Calculated properties

## NaBGeO4 (I-4)
MACE-MPA-0+D3(BJ) (machine-learned potential) results
remark: without LO-TO splitting
ω_max(Γ): 903 1/cm

## B5Bi2As2Sb (R3m), +2% biaxial strain in the (0001) plane, other dimensions held
MACE-MPA-0 (machine-learned potential) results
remark: without LO-TO splitting
ω_max(Γ): 474 1/cm

## Ga4AlBN6 (R3, #146), pressure: 6 GPa
r2SCAN results
remark: without LO-TO splitting
ω_max(Γ): 826 1/cm

## bismuth niobate (BiNbO4) (Cmc21, #36)
PBEsol results
remark: without LO-TO splitting
ω_max(Γ): 857 1/cm
experiment: BiNbO4 (Pnna): highest zone-centre phonon 894 cm⁻¹ (powder, Raman scattering at room temperature)

## AlB2N3 (Cm, #8), pressure: 5 GPa
rev-vdW-DF2 results
remark: without LO-TO splitting
ω_max(Γ): 1313 1/cm

## δ′-niobium mononitride (P63/mmc, #194), -0.75% [1-100] uniaxial strain
HSE06 results
remark: without LO-TO splitting
ω_max(Γ): 696 1/cm

## scheelite-type scandium vanadate
PBEsol results
remark: without LO-TO splitting
ω_max(Γ): 822 1/cm
experiment: highest zone-centre phonon 826.1 cm⁻¹ (powder, Raman)

## HfSnS2Se2 (Pm, #6)
rev-vdW-DF2 results
remark: without LO-TO splitting
ω_max(Γ): 305 1/cm

## CuNiSn (P42/mmc)
HSE06 results
remark: without LO-TO splitting
ω_max(Γ): 270 1/cm

## BeHg3TeS3 (R3m, #160)
PBEsol results
remark: without LO-TO splitting
ω_max(Γ): 505 1/cm

## RbScO2 (P63/mmc, #194), pressure: 4.5 GPa
HSE06 results
remark: without LO-TO splitting
ω_max(Γ): 631 1/cm

## Ge3S2Se3Te (P3m1, #156)
r2SCAN+rVV10 results
remark: without LO-TO splitting
ω_max(Γ): 364 1/cm

## Na2PbCdCl6 (R3)
SevenNet-l3i5 (machine-learned potential) results
remark: without LO-TO splitting
ω_max(Γ): 225 1/cm

## ScIrGa2 (Cmcm), at 6 GPa
PET-OMat-S (machine-learned potential) results
remark: without LO-TO splitting
ω_max(Γ): 242 1/cm

## In2Al2PAs3 (P-4m2, #115), under biaxial strain of +2% in the (110) plane
HSE06 results
remark: without LO-TO splitting
ω_max(Γ): 374 1/cm

## HgSbAs (P3m1, #156)
HSE06 results
remark: without LO-TO splitting
ω_max(Γ): 208 1/cm